## monoclinic Ag2 Ni1 O4 Pt1 [Pc]
DFT (r2SCAN) results
largest spin moment on one atom: 1.570 μB

## Li2VP2O8 [Cc]
DFT (r2SCAN) results
largest spin moment on one atom: 1.020 μB

## orthorhombic La3 Ni4 Si4 [Immm]
DFT (PBE) results
largest spin moment on one atom: 0.000 μB

## tetragonal F4 K1 Na1 Ni1 [I4mm], +2% [110] uniaxial strain
PW91 results
largest spin moment on one atom: 1.690 μB

## Li2IrO3 [C2/m], +3% uniaxial strain along [001], other dimensions held
vdW-DF-cx results
largest spin moment on one atom: 0.549 μB
energy relative to the unstrained cell: 2.329 meV/atom
uniaxial stress, positive in tension: 1.915 GPa
experiment: Li2IrO3 (Fddd): ordered moment 0.47 μB (for Ir, for a moment that rotates on an ellipse, at 5.6 K, by neutron diffraction, on a powder)

## cubic cobalt(II,III) oxide
optB88-vdW results
remark: not the ground state
largest spin moment on one atom: 2.299 μB
experiment: ordered moment 3.26 μB (spinel, powder, for Co, 4.2 K, neutron diffraction)

## trigonal Ca3 Fe2 Ge4 O14 [P321]
PBE+U results
largest spin moment on one atom: 4.170 μB

## cubic Cu3 Lu1 Mn4 O12 [Im-3]
DFT (r2SCAN) results
largest spin moment on one atom: 3.320 μB

## Cl1 I1 Ni1, nanosheet, under an in-plane biaxial strain of -0.5%
DFT (PBEsol) results
largest spin moment on one atom: 1.313 μB
energy relative to the unstrained cell: 0.471 meV/atom
mean in-plane stress, positive in tension: -0.298 N/m

## orthorhombic Cr2 La1 P2 [Pmmn]
DFT (PBE) results
largest spin moment on one atom: 3.110 μB

## trigonal Mn1 S5 Zn4 [P3m1], ordering with P3m1 symmetry, 10% of pairs unlike
DFT (PBE) results
largest spin moment on one atom: 4.232 μB
energy relative to the P3m1 order with 20% unlike pairs: 3.024 meV/atom

## tetragonal chromium nitride [I4/mmm]
HSE03 results
largest spin moment on one atom: 2.712 μB
experiment: CrN (NaCl type): ordered moment 2.4 μB (for Cr, low temperature, neutron diffraction)